Crystal & Symmetry & System & Functional & Result & experimental value \\
\hline
monoclinic Cu2ZnGeTeSe3 & No. 8 & - & HSE06 hybrid DFT & calculated band gap Eg 0.66 eV & - \\
LiNbO3-type LiUO3 & - & - & r2SCAN meta-GGA & volume 12.8 Å3/atom & - \\
rhombohedral CaAl2Sb2O7 & No. 155 & - & HSEsol & calculated minimum vertical gap between the valence and conduction bands 4.60 eV; mass density 4.20 g/cm³; decomposition energy ΔEd (compound minus competing phases) 82 meV/atom & - \\
Hf2Zr2N3 & C2/m & (001) surface & r2SCAN meta-GGA & γ_surf 2.04 J m-2 & - \\
BaAl2Si2 & P-3m1 & - & r2SCAN meta-GGA & net spin moment 0.00 μB/atom & - \\
wolframite-type ScTaO4 & - & - & r2SCAN meta-GGA & shear modulus G 79.4 GPa; Young modulus 209 GPa & - \\
monoclinic lanthanum gold zinc phosphide (LaAuZnP2) & No. 8 & - & r2SCAN meta-GGA & net spin moment 0.00 μB/atom & - \\
monoclinic zirconium tantalum nitride (ZrTa3N6) & No. 11 & (10-2) slab & r2SCAN meta-GGA & γ_surf 1.49 J m-2 & - \\
orthorhombic Hf-Rh-Sn compound HfRh2Sn2 & No. 59 & - & r2SCAN meta-GGA & E_f -0.69 eV atom⁻¹ & - \\
orthorhombic Y-Zn-Al compound Y3Zn2Al3 & No. 63 & interstitial He atom (He_i) & r2SCAN meta-GGA & change in total magnetic moment of the cell on adding one He atom -0.55 μB & - \\
chalcostibite-type CuSbSe2 & - & - & r²SCAN+D4 & shear modulus G 25 GPa; Young modulus 63 GPa & Young's modulus = 53 GPa \\
monoclinic yttrium manganese iron oxide (Y2MnFeO6) & No. 14 & - & HSE06 hybrid DFT & calculated minimum vertical gap between the valence and conduction bands 2.25 eV & - \\
La2Pd4Al3 & Cmce & - & r2SCAN meta-GGA & E_f -0.87 eV atom⁻¹ & - \\
hexagonal Zr-Co-Al compound Zr6CoAl2 & No. 189 & - & r2SCAN meta-GGA & incompressibility 110 GPa & - \\
Sn4SCl6 & Cm & - & r²SCAN+rVV10 & volume 26.3 Å3/atom & - \\
BaCdPF & P4/nmm & - & HSE06 with spin-orbit coupling where it matters, at 300 K & valence-band DOS effective mass md* from HSE06 1.61 m0 & - \\